Calculated properties

tetragonal zircon BiVO4 [I41/amd]
functional: mBEEF
formation energy: -2.11 eV per atom

N2 Sc2 Zr1 [Immm]
functional: DFT-HSE06
formation energy: -1.62 eV per atom

LiHfNO [Pmmn]
functional: DFT-HSE06
remark: doubtful: it includes the strain energy of another functional's geometry
formation energy: -2.24 eV per atom

As1 Au2 Bi1 Ca2 [P3m1]
functional: OFR2
formation energy: -0.76 eV per atom

B2 PdCu
functional: DFT-r2SCAN
formation energy: -0.13 eV per atom
expt.: formation enthalpy -25.3 kJ/mol

As6 Ga5 In2 Sb1 [R3m]
functional: vdW-DF2
remark: doubtful: it includes the strain energy of another functional's geometry
formation energy: -0.18 eV per atom

ordered HgS0.75Te0.25 [R3m]
functional: PET-OMAD-S (machine-learned potential)
formation energy: -0.15 eV per atom

C4 Nb2 Si1 Ta1 [P3m1]
functional: DFT-HSE06
formation energy: 0.02 eV per atom

Br1 Cl1 I1 La1 [R3m]
functional: LAK
remark: doubtful: it includes the strain energy of another functional's geometry
formation energy: -2.28 eV per atom

Ir2 Rh1 Ta1 [P4/mmm]
functional: SevenNet-l3i5 (machine-learned potential)
formation energy: -0.66 eV per atom

Ge2 Se6 Sn1 [C2/c]
functional: DFT-PBEsol
formation energy: -0.21 eV per atom

ordered GaSe0.75S1.25 [P1]
functional: DFT-r2SCAN
formation energy: -0.56 eV per atom